{"formula": "CoNi₃Al₄", "sg": "Pm", "xc": "DFT-PBEsol", "E_form [eV/atom]": -0.5}
{"formula": "Sn₂CdHgTe₄", "sg": "Cm", "xc": "DFT-PBEsol", "crystal density [g/cm^3]": 7.139, "mean NN distance [Å]": 2.830, "unit-cell edge length a [Å]": 15.76, "cell parameter along the b axis [Å]": 4.424, "unit-cell parameter c [Å]": 7.187, "angle between the a and c axes of the conventional cell [°]": 100.1}
{"formula": "Sn₄SSe₂Te", "sg": "Pmmm", "case": "+6.75% shear strain between [001] and [010]", "xc": "DFT-PBEsol", "energy relative to the unstrained structure [meV/atom]": 5.503, "shear stress σs [GPa]": 0.918}
{"formula": "ScTaO₄", "sg": "I4̄m2", "xc": "DFT-PBEsol", "average volume per atom [Å³ per atom]": 13}
{"formula": "Mg₂SnO₄", "sg": "Pbam", "xc": "HSE06@PBE", "calculated electronic band gap [eV]": 4.3}
{"formula": "Li₂TiMoO₆", "sg": "R3", "xc": "DFT-HSE06", "calculated Eg (direct) [eV]": 4.601}
{"formula": "CuCl", "sg": "Pm3̄m", "xc": "GFN1-xTB (tight binding)", "calculated Eg (direct) [eV]": 1.073, "lab value": "CuCl (F-43m): band gap = 3.5 eV (direct, approximate)"}
{"formula": "Y₃AlO₆", "sg": "Cm", "xc": "DFT-PBEsol", "average Y-site bond length (first coordination sphere) [Å]": 2.236}
{"formula": "rhombohedral Bi2Se3", "sg": "R-3m", "case": "+2% biaxial strain in the (0001) plane", "xc": "DFT (LDA)", "average volume per atom [Å³ per atom]": 27, "lab value": "unstrained Bi2Se3 (R-3m): volume = 28.38 Å³/atom (diffraction)"}
{"formula": "ErNi₄Ag", "sg": "F4̄3m", "case": "-1% biaxial strain in the (001) plane", "xc": "DFT-PBEsol", "average volume per atom [Å³ per atom]": 13}
{"formula": "Hg2MgSTe2", "sg": "Imm2", "xc": "TASK", "average electron effective mass [mₑ]": 0.11}
{"formula": "ThAu2", "sg": "P6/mmm", "case": "at 4.5 GPa", "xc": "DFT-PBEsol", "average volume per atom [Å³ per atom]": 21, "lab value": "ThAu2 (P6/mmm) at ambient pressure: volume = 22.06 Å³/atom (diffraction)"}
{"formula": "TaHf2N3", "sg": "Cm", "xc": "DFT-r2SCAN", "crystal density [g/cm^3]": 13.96, "mean NN distance [Å]": 2.236, "unit-cell edge length a [Å]": 7.794, "cell parameter along the b axis [Å]": 3.027, "unit-cell parameter c [Å]": 6.011, "angle between the a and c axes of the conventional cell [°]": 103.4}
{"formula": "BiAlO₃", "sg": "R3m", "case": "-0.75% uniaxial strain along [11-20]", "xc": "DFT-PBE", "average electron effective mass [mₑ]": 0.31}
{"formula": "PbTiO₃", "sg": "R3m", "xc": "r²SCAN+rVV10", "average volume per atom [Å³ per atom]": 12, "lab value": "PbTiO3 (P4mm): volume = 12.67 Å³/atom (158 K, diffraction)"}
{"formula": "ordered InP₀.₁₂₅As₀.₈₇₅", "sg": "R3", "case": "+0.75% uniaxial strain along [1-100]", "xc": "PET-OMat-S+D3(BJ) (machine-learned potential)", "energy relative to the unstrained structure [meV/atom]": 0.271, "applied uniaxial stress (σ > 0 for tension) [GPa]": 0.471}
{"formula": "Ca2ZrTiO6", "sg": "I4/m", "xc": "DFT-PBE", "lowest Γ-point phonon frequency excluding acoustic modes (imaginary reported as negative) [1/cm]": -133.7}
{"formula": "PdCo5", "sg": "P-6m2", "case": "+2.4% biaxial strain in the (11-20) plane, other dimensions held", "xc": "PET-OMat-S (machine-learned potential)", "energy relative to the unstrained structure [meV/atom]": 16.73, "mean biaxial stress (tension positive) [GPa]": 9.117}
{"formula": "TaNbMo₂C₂", "sg": "P3m1", "case": "P3m1 order with 30% unlike pairs", "xc": "DFT-PBEsol", "N(E) within ~0.4 eV of EF [states/eV per atom]": 0.379}
{"formula": "Zn3CdBr8", "case": "sheet", "xc": "DFT-HSE06", "calculated Eg (direct) [eV]": 4.773}
{"formula": "SrAu₅", "sg": "P6/mmm", "xc": "PET-OMat-S (machine-learned potential)", "average volume per atom [Å³ per atom]": 22, "lab value": "volume = 21.10 Å³/atom (diffraction)"}
{"formula": "hexagonal-diamond Ge", "sg": "P63/mmc", "xc": "LAK", "average volume per atom [Å³ per atom]": 24, "lab value": "Ge (Fd-3m): volume = 22.63 Å³/atom (diffraction)"}
{"formula": "PbCdTe₂", "sg": "R3̄m", "xc": "DFT-HSE06", "calculated electronic band gap [eV]": 0.3}
{"formula": "Na₂AgSn", "sg": "P6₃/mmc", "case": "+1.5% uniaxial strain along [0001]", "xc": "DFT-PBE", "unit-cell edge length a [Å]": 4.853, "unit-cell parameter c [Å]": 10.58, "crystal density [g/cm^3]": 4.196, "mean NN distance [Å]": 3.050, "shortest Sn nearest-neighbour distance [Å]": 2.802, "largest Sn–ligand distance in the first coordination shell [Å]": 2.802}
{"formula": "L12 MgAg₃", "xc": "PBE+SOC", "N(E) within ~0.2 eV of EF [states/eV per atom]": 0.290, "average band velocity magnitude at EF [10⁵ m/s]": 12.19}
{"formula": "ordered RuGe₀.₂₅Si₀.₇₅", "sg": "R3", "xc": "PET-OMat-S (machine-learned potential)", "incompressibility [GPa]": 187}
{"formula": "WSe₂", "case": "two-dimensional structure", "xc": "DFT-PBE", "average in-plane Young's modulus of the sheet [N/m]": 115.0}
{"formula": "1T-TiS2", "sg": "P-3m1", "case": "+2% biaxial strain in the (0001) plane, other dimensions held", "xc": "DFT (LDA)", "lowest Γ-point phonon frequency excluding acoustic modes (imaginary reported as negative) [1/cm]": 158.1}
{"formula": "ZrSi4C5", "sg": "R3m", "xc": "r²SCAN+D3(BJ)", "calculated Eg (direct) [eV]": 0.941}
{"formula": "IrPdGe", "sg": "P-62m", "xc": "MS2", "average volume per atom [Å³ per atom]": 15}
{"formula": "NbMnCoAl", "sg": "F4̄3m", "case": "-1.5% biaxial strain in the (001) plane, other dimensions held", "xc": "DFT-r2SCAN", "lowest Γ-point phonon frequency excluding acoustic modes (imaginary reported as negative) [1/cm]": 244.5}
{"formula": "PbGe₃", "sg": "P3m1", "xc": "PET-MAD-S 1.6 (machine-learned potential)", "lowest Γ-point phonon frequency excluding acoustic modes (imaginary reported as negative) [1/cm]": 28.08}